* Li4Cr3Ni3O12 in F222: PBE+U volume 9.5 Å^3/atom
* FeRuBi2O6 in No. 146: SevenNet-0 (machine-learned potential) volume 13.2 Å^3/atom
* chalcopyrite LiGaTe2 in I-42d: DFT-r2SCAN bulk modulus B0 30 GPa
* Ga2InScO6 in No. 146, biaxially strained by +1.6% in the (0001) plane: DFT-PBEsol lattice parameter along the a axis 5.304 Å, cell parameter along the c axis 13.59 Å, density ρ 5.946 g/cm3, average nearest-neighbour interatomic distance 1.985 Å, d_min(Sc–first shell) 2.085 Å, d_max from Sc to its first coordination shell 2.181 Å
* Sn6GeSi9 in No. 160: RPBE volume 27.0 Å^3/atom
* SnSi5 in Cmc21: GFN1-xTB (tight binding) bulk modulus B0 72 GPa
* ZrHf3O8 in No. 115, biaxially strained by +2% in the (110) plane: PET-OMAD-S (machine-learned potential) volume 11.3 Å^3/atom
* Sc2YN3 in No. 10: PET-OMAD-S (machine-learned potential) ΔHf -1.96 eV/atom
* ZB indium phosphide: PET-OMat-S+D3(BJ) (machine-learned potential) volume 25.6 Å^3/atom [experiment: volume = 25.41 Å³/atom (diffraction)]
* romarchite (tin monoxide): DFT (LDA) volume 16.3 Å^3/atom [experiment: volume = 17.46 Å³/atom (diffraction)]
* Ag4TiSe2S2 in P-421m: DFT (LDA) ΔHf -0.43 eV/atom
* Pb2RuSnO6 in P4/mmm: DFT-PBEsol net magnetic moment μ 0.13 μB per atom
* ZrTaSiGe in Pm: PET-MAD-S 1.6 (machine-learned potential) volume 16.8 Å^3/atom
* Sn3Si5C4 in No. 156: DFT-PBEsol lattice parameter along the a axis 3.307 Å, cell parameter along the c axis 20.27 Å, density ρ 4.712 g/cm3, average nearest-neighbour interatomic distance 2.054 Å
* In2CTe in No. 160, biaxially strained by +1.5% in the (0001) plane: PET-MAD-S 1.6 (machine-learned potential) total energy per atom referenced to zero strain 4.294 meV/atom, avg. in-plane stress (+ = tension) 1.822 GPa
* BiSbSe3 in No. 8, at 1.5 GPa: PBE+D3(BJ) d_max from Se to its first coordination shell 3.080 Å, relative volume change -4.269 %
* MoP in P-6m2, +1.2% biaxial strain in the (0001) plane: PET-OMat-S (machine-learned potential) lowest zone-center optical phonon frequency (negative if imaginary) 358.7 cm⁻¹
* InGaS2 in P-6m2, +1.5% biaxial strain in the (0001) plane: MACE-MPA-0+D3(BJ) (machine-learned potential) lowest zone-center optical phonon frequency (negative if imaginary) 23.04 cm⁻¹
* diamond-cubic germanium in No. 227: DFT-PBE volume 23.9 Å^3/atom [experiment: volume = 22.63 Å³/atom (298 K, diffraction)]
* Al2ScYN4 in No. 25, -1.5% uniaxial deformation along [100]: DFT-PBEsol harmonic mean of the directional hole effective masses 0.417 mₑ, total energy per atom referenced to zero strain 3.363 meV/atom, uniaxial stress (tension positive) -6.662 GPa
* Bi5SbSeTe8, isolated sheet, biaxial in-plane strain ε = -2%: DFT-r2SCAN EA 4.17 eV
* WMoS2Se2 in Pm, -1.5% biaxial strain in the (001) plane: r2SCAN+D3(BJ) harmonic mean of the directional hole effective masses 0.859 mₑ, total energy per atom referenced to zero strain 7.488 meV/atom, avg. in-plane stress (+ = tension) -4.155 GPa
* InScN2 in No. 12, biaxially strained by +1.6% in the (001) plane: DFT-PBEsol volume 12.2 Å^3/atom
* rock-salt InAs in Fm-3m: MACE-MPA-0 (machine-learned potential) (remark: without LO-TO splitting) top zone-centre optical mode 94 cm⁻¹ [experiment: InAs (F-43m): highest zone-centre phonon = 217 cm⁻¹ (at room temperature, by Raman scattering)]
* ScAlN2 in P4/mmm: DFT-r2SCAN conduction-band effective mass 0.28 mₑ
* tetragonal dimolybdenum boride in No. 140, biaxially strained by -2% in the (001) plane: WC density of states within about 0.2 eV of the Fermi energy 0.676 states/eV per atom
* rhombohedral germanium selenide: DFT-PBEsol volume 21.9 Å^3/atom [experiment: GeSe (Pnma): volume = 22.91 Å³/atom (diffraction)]
* MgPb in Pmma, +3% biaxial strain in the (001) plane: DFT-r2SCAN volume 25.9 Å^3/atom
* Nb2Ti2Si3Ge in No. 25: DFT-PBEsol calculated electronic band gap 0.00 eV
* BiSnSbTe4, isolated sheet: PET-MAD-S 1.6 (machine-learned potential) (remark: without LO-TO splitting) top zone-centre optical mode 169 cm⁻¹
* Ga3AlP4 in Amm2, +2% biaxial strain in the (001) plane: DFT-PBE (remark: doubtful) conduction-band effective mass 0.32 mₑ
* potassium (K) in No. 166: PET-OMat-S (machine-learned potential) volume 73.5 Å^3/atom [experiment: K (Im-3m): volume = 72.23 Å³/atom (78 K, diffraction)]